First-principles data

Calculations on CaMoN2 (R3m) with r2SCAN yield a calculated Eg of 0.35 eV.

Calculations on the mercury cadmium selenide HgCdSe2 (P212121, orthorhombic) with HSE06 yield a calculated Eg of 1.10 eV.

With PBE, we obtain for intermetallic Ca3Mg (Pm-3m, cubic) a calculated Eg of 0.00 eV.

With HSEsol, we obtain for Al2TeS2 (Cmc21, orthorhombic) a calculated Eg of 3.07 eV.

Calculations on the copper hafnium oxide Cu4Hf3O8 (R-3m, rhombohedral) with r2SCAN yield a calculated Eg of 2.16 eV.

With r2SCAN, we obtain for Cu9Cs10Br6Cl14 (P-1, triclinic) a calculated Eg of 0.52 eV.

Calculations on Ge5As4 (C2/m, monoclinic) with r2SCAN yield a calculated Eg of 1.49 eV.

Calculations on NbHfSrNaO6 (F-43m, cubic) with r2SCAN yield a calculated Eg of 3.03 eV.

With HSE06, we obtain for Ag2BaSiSe4 (I222) a calculated Eg of 1.25 eV. Measurements on Ag2BaSiSe4 (tetragonal, I-42m) find a band gap of 1.83 eV.

With HSE06, we obtain for HClO (Cc, monoclinic) a calculated Eg of 4.37 eV.

Calculations on the strontium lutetium copper telluride SrLuCuTe3 (Cmcm, orthorhombic) with DD-r²SCANH with spin-orbit coupling yield a calculated Eg of 1.30 eV.

Calculations on the calcium zinc arsenide CaZn2As2 (P-3m1, trigonal) with GW (G0W0 from r²SCAN) yield a calculated Eg of 1.45 eV.

With HSE06, we obtain for Ba2Si5N8 (R3m, rhombohedral) a calculated Eg of 3.51 eV. Measurements on Ba2Si5N8 (Pmn21) find an optical gap of 4.0 eV (approximate, reflection spectra).

With an optimally tuned hybrid with spin-orbit coupling, we obtain for vacancy-ordered double perovskite Rb2SnBr6 (Fm-3m) a calculated Eg of 3.50 eV.

Calculations on LuLiSiSe4 (Pmn21, orthorhombic) with HSE06 yield a calculated Eg of 1.84 eV.

Calculations on TiSrGeO5 (C2/c, monoclinic) with HSE06 yield a calculated Eg of 4.44 eV.

With HSE06, we obtain for RbLiO (Pnma) a calculated Eg of 3.85 eV.

With HSE06, we obtain for the rubidium copper oxide RbCuO (I4/mmm, tetragonal) a calculated Eg of 2.78 eV.

Calculations on the lithium vanadium molybdenum chloride LiVMoCl6 (R3, rhombohedral) with r²SCAN+U yield a calculated Eg of 2.31 eV.

Calculations on the lithium lutetium selenide LiLuSe2 (P2/m, monoclinic) with HSE06 yield a calculated Eg of 2.13 eV.

With HSE06, we obtain for Pb3BaCl4F4 (P4mm, tetragonal) a calculated Eg of 4.85 eV.

With HSE06, we obtain for Rb2CeI6 (P-3m1) a calculated Eg of 1.65 eV.

With r²SCAN+U, we obtain for Ca3Fe2O5Cl2 (Imm2) a calculated Eg of 2.64 eV. Measurements on Ca3Fe2O5Cl2 (I4/mmm) find a band gap of 2.08 eV (ellipsometry).

Calculations on CsNiCl3-type CdCsBr3 with HSE06 yield a calculated Eg of 4.17 eV. In the lab, CdCsBr3 (P63/mmc) shows an optical gap of 4.1 eV (experimental value quoted from earlier work).